{"formula": "CsNbB2O6", "sg": "Pmn21", "xc": "PBE+D3", "heat of formation [eV atom⁻¹]": -2.53}
{"formula": "HoIr2", "sg": "Fd-3m", "xc": "BLYP", "heat of formation [eV atom⁻¹]": -0.91}
{"formula": "iridium sulfide (Ir2S3)", "sg": "Pbcn", "measured": "formation enthalpy = -58.4 kcal/mol (298 K)", "xc": "r2SCAN0", "heat of formation [eV atom⁻¹]": -0.69}
{"formula": "CdCl2-type NiI2", "sg": "R-3m", "measured": "formation enthalpy = -86 kJ/mol (298 K)", "xc": "DFT (PBEsol)", "heat of formation [eV atom⁻¹]": -0.11}
{"formula": "lanthanum gold germanide (LaAu2Ge2)", "sg": "I4/mmm", "xc": "HSE06+D3", "heat of formation [eV atom⁻¹]": -0.70}
{"formula": "beta-RuP4", "sg": "P-1", "xc": "vdW-DF-cx", "heat of formation [eV atom⁻¹]": -0.49}
{"formula": "cobalt niobium oxide (CoNb2O6)", "sg": "Pbcn", "xc": "r2SCAN+U", "heat of formation [eV atom⁻¹]": -2.66}
{"formula": "niobium silicide (Nb5Si3)", "sg": "I4/mcm", "measured": "formation enthalpy = -0.669 eV per atom (give or take 0.025, at 298 K)", "xc": "optB86b-vdW", "heat of formation [eV atom⁻¹]": -0.67}
{"formula": "K3SmGa3B12S12I", "sg": "P6322", "xc": "r2SCAN+rVV10, corrected for spin-orbit coupling", "heat of formation [eV atom⁻¹]": -0.92}
{"formula": "cerussite (PbCO3)", "sg": "Pnma", "measured": "formation enthalpy = -699.1 kJ/mol (orthorhombic, 298 K)", "xc": "BEEF-vdW", "heat of formation [eV atom⁻¹]": -1.42}
{"formula": "cesium hafnium fluoride (Cs2HfF6)", "sg": "P-3m1", "xc": "r2SCAN+rVV10", "heat of formation [eV atom⁻¹]": -3.76}
{"formula": "NaCl-type CsF", "measured": "formation enthalpy = -553.4 kJ/mol, or -2.868 eV/atom (298.15 K, evaluated thermochemical data)", "xc": "revTPSS", "heat of formation [eV atom⁻¹]": -2.61}